Computed values

crystal, space group, method, result, experiment
Ag₂S₂Se₂SiZn, C2, HSE06, mean Ag-site bond distance (CN = 4) 2.611 Å, -
AlCuZr, P-6m2, HSE06, average DOS within approximately ±0.4 eV of the Fermi level 0.473 states/eV per atom; max. Γ phonon freq. (computed cell) 342.5 1/cm, -
BGaInP₃, P3m1, PET-OMat-S+D3(BJ) (machine-learned potential), G_VRH 28.98 GPa; Young's modulus (Voigt–Reuss–Hill average) 78.38 GPa; second-order elastic constant C11 133.6 GPa; second-order elastic constant C12 54.36 GPa; second-order elastic constant C13 56.22 GPa; second-order elastic constant C33 211.7 GPa, -
Ti6Zn2As, P-62m, rSCAN, average DOS within approximately ±0.2 eV of the Fermi level 0.878 states/eV per atom, -
NaKSe, P4/nmm, HSE06, calculated energy gap 2.29 eV, -
BaF₄Mg, Cmcm, RS-DDH, calculated energy gap 12.02 eV, BaF4Mg (Cmc21): optical gap 9.5 eV (absorption onset from transmission and excitation spectra)
Al₄HfTi₂, I4/mmm, r2SCAN, room-temperature resistivity 29.8 uOhm cm, -
GeSi₂Ta₂V, Cmmm, SG4, ΔHf -0.31 eV/atom, -